First-principles data

When Ga2AlBP3Sb (P3m1) is calculated with r2SCAN, the a is 3.808 angstrom, the c-axis length is 12.77 angstrom, the theoretical density is 4.059 g/cc, the avg. NN distance rNN is 2.315 angstrom, the smallest first-neighbour distance of antimony is 2.301 angstrom and the first-shell Sb bond distance (max.) is 2.513 angstrom. We ran HSE06+D3 on C2H6N10O2 (P-1) (biaxially strained by -2% in the (001) plane) and found that its a is 4.618 angstrom, its lattice constant b is 5.903 angstrom, its c-axis length is 6.813 angstrom, its theoretical density is 1.922 g/cc, its avg. NN distance rNN is 1.208 angstrom and its smallest first-neighbour distance of oxygen is 1.304 angstrom. When C2H6N10O2 (P-1) is measured, a = 4.75, b = 5.893, c = 6.704 Å (single crystal, 153.15 K, single-crystal X-ray diffraction, on the paper's own axes). When WMo2Co (R-3m) is calculated with r2SCAN, the a is 2.721 angstrom, the c-axis length is 27.97 angstrom, the theoretical density is 12.08 g/cc and the avg. NN distance rNN is 2.692 angstrom. We ran r2SCAN on CuZnO2 (P3m1) and found that its a is 3.192 angstrom, its c-axis length is 5.258 angstrom, its theoretical density is 5.758 g/cc, its avg. NN distance rNN is 1.943 angstrom, its smallest first-neighbour distance of zinc is 1.948 angstrom and its first-shell Zn bond distance (max.) is 2.003 angstrom. We ran r2SCAN on MgSn2HgTe4 (P2/m) and found that its a is 7.608 angstrom, its lattice constant b is 4.358 angstrom, its c-axis length is 7.710 angstrom, its theoretical density is 6.758 g/cc, its avg. NN distance rNN is 3.053 angstrom and its conventional unit-cell parameter β is 110.8 degrees. We ran HSE06 on chalcopyrite CuGaTe2 (I-42d) and found that its a is 6.063 angstrom, its c-axis length is 12.03 angstrom, its theoretical density is 5.835 g/cc, its avg. NN distance rNN is 2.607 angstrom, its smallest first-neighbour distance of tellurium is 2.595 angstrom and its first-shell Te bond distance (max.) is 2.642 angstrom. In experiments on it, a = 6 Å (chalcopyrite, 300 K) and the density is 5.87 g/cm³ (chalcopyrite). When Ca2Ag7AuP4 (Pm) (-2.4% biaxial strain in the (001) plane) is calculated with r2SCAN, the a is 7.693 angstrom, the lattice constant b is 4.060 angstrom, the c-axis length is 8.173 angstrom, the theoretical density is 7.520 g/cc, the avg. NN distance rNN is 2.598 angstrom and the smallest first-neighbour distance of phosphorus is 2.449 angstrom. When C6H16O14 (P-1) is calculated with rVV10, the a is 6.135 angstrom, the lattice constant b is 6.936 angstrom, the c-axis length is 7.297 angstrom, the theoretical density is 1.955 g/cc, the avg. NN distance rNN is 1.063 angstrom and the smallest first-neighbour distance of hydrogen is 0.984 angstrom.